{"formula": "Pd", "sg": "Fm-3m", "xc": "PBE", "single-crystal elastic constant C44 [GPa]": 63.80, "VRH Poisson's ratio": 0.384, "longitudinal wave speed cL in a polycrystal [km s⁻¹]": 4.413, "polycrystalline transverse sound velocity [km s⁻¹]": 1.915, "elastic-constant Debye temperature TD [K]": 259.3, "experiment": "C44 72 GPa (cubic, single crystal, 298 K, adiabatic), Poisson's ratio 0.39 (polycrystal, 295 K), longitudinal speed of sound 4540 m/s (fcc, 293 K), transverse speed of sound 1900 m/s (fcc), Debye temperature 275 K (fcc, calorimetric, approximate)"}
{"formula": "Pt3Hg", "sg": "Pm-3m", "case": "+1.6% biaxial strain in the (111) plane", "xc": "PET-OMAD-S (machine-learned potential)", "lowest zone-centre optic mode frequency (negative when imaginary) [cm^-1]": 95.11}
{"formula": "InGaAl2N4", "sg": "Pm", "case": "ε_biax = -1% in the (001) plane", "xc": "WC", "directionally averaged hole effective mass (harmonic mean) [m0]": 0.550}
{"formula": "Li4CS6O", "sg": "P31m", "xc": "PBE", "enthalpy of formation [eV atom⁻¹]": -0.45}
{"formula": "GeBiSbTe4", "sg": "R3m", "case": "+1.6% [1-100] uniaxial strain", "xc": "rev-vdW-DF2", "lattice parameter along the a axis [Å]": 4.368, "lattice parameter c [Å]": 39.90, "ρ_calc [g/cm^3]": 6.979, "mean nearest-neighbour distance [Å]": 3.015, "minimum first-shell distance around Ge [Å]": 2.897, "longest Ge–X distance (X = first-shell neighbor) [Å]": 3.095}
{"formula": "La2PdO4", "sg": "I4/mmm", "case": "lattice fixed to that of La2CuO4", "xc": "r2SCAN", "remark": "doubtful", "density of states N(E) averaged over approximately EF ± 0.2 eV [states/eV per atom]": 0.227}
{"formula": "HfSnS4", "sg": "P2/m", "xc": "vdW-DF", "enthalpy of formation [eV atom⁻¹]": -1.12}
{"formula": "Pb7SnS4Se4", "sg": "Cmmm", "xc": "PET-MAD-S 1.6 (machine-learned potential)", "remark": "without LO-TO splitting", "highest Γ-point phonon frequency [cm^-1]": 212}